DFT results

Compound	Space group	System	Method	Remark	Bulk modulus [GPa]	expt.
PbZn4GeO8	C2/m, monoclinic	-	SevenNet-l3i5+D3(BJ) (machine-learned potential)	-	144	-
TaNa3Se4	I-42m, tetragonal	-	MACE-MPA-0 (machine-learned potential)	-	22	-
MnNi2Bi3S6	C2/m	-	MACE-MPA-0 (machine-learned potential)	-	72	-
Al4CoZnO8	F-43m, cubic	-	PBEsol	-	204	-
TaCu	Cmcm	-	MACE-MPA-0 (machine-learned potential)	doubtful: it relaxed to a cell whose proportions differ from the given one's by over 8%	153	-
HgBeSiSe4	I-4, tetragonal	cell parameters taken from BeHgGeSe4	PBEsol	-	40	-
famatinite-type In3GaAs4	I-42m	-	PET-OMat-S+D3(BJ) (machine-learned potential)	-	55	-
Al2PdRhFe2Ti2	P-4m2, tetragonal	-	PET-OMat-S (machine-learned potential)	-	181	-
HfTiCo2Ge4	P4mm	-	HSE06	-	144	-
Al3Co2Nb	P4/mmm, tetragonal	-	PBEsol	-	177	-
TiPd2O6	P-31m	-	HSE06	-	241	-
HfNF	R-3m, rhombohedral	-	PBEsol	-	191	-
PbFeRuZr	F-43m, cubic	-	vdW-DF-C09	-	190	-
ZrTi3C3	Cmcm, orthorhombic	-	PBEsol	-	207	-
Zr2Ca2N5	P4/mmm, tetragonal	-	SG4	-	121	-
SnAg2Ni5	I4/mmm, tetragonal	-	SevenNet-0 (machine-learned potential)	-	134	-
Al9CoRuMo	R3, rhombohedral	-	PET-OMat-S (machine-learned potential)	-	132	-
Al5Cu2Ru3	P2/m, monoclinic	-	PET-OMat-S (machine-learned potential)	-	162	-
SrTiF6	R-3m	on the lattice of SrCrF6	r2SCAN	-	83	-
IrTa	Cmcm, orthorhombic	-	MACE-MPA-0 (machine-learned potential)	-	272	-
Pb2TiSiO6	P4/mmm	-	MACE-MPA-0 (machine-learned potential)	-	179	-
SnMn2	P-62m, hexagonal	-	MACE-MPA-0 (machine-learned potential)	-	84	-
K4Na2SbBi	P-6m2, hexagonal	-	PBEsol	-	15	-
CdAg3KC6N6	P312, trigonal	-	MACE-MPA-0 (machine-learned potential)	doubtful: it relaxed to a cell whose proportions differ from the given one's by over 8%	26	-
NiLuSi	I41md, tetragonal	-	PBEsol	-	125	-
ZnCoBa2Se6	Fm-3m, cubic	-	MACE-MPA-0 (machine-learned potential)	-	48	-
HgTi2Zr2	Cmmm, orthorhombic	-	r2SCAN	-	103	-
Cd10Au3AgMg2	Cm, monoclinic	-	PET-MAD-S 1.6 (machine-learned potential)	-	67	-
Cs2SeI6	Fm-3m, cubic	-	N12	-	7	-
fluorite TiO2	Fm-3m	-	PBEsol	-	270	TiO2 (P42/mnm): bulk modulus = 213 GPa (Hill average of measured elastic constants)
Al3Co2Mo	P4/mmm, tetragonal	-	PBEsol	-	183	-
FeMn3Co4	Im-3m, cubic	-	PBEsol	-	223	-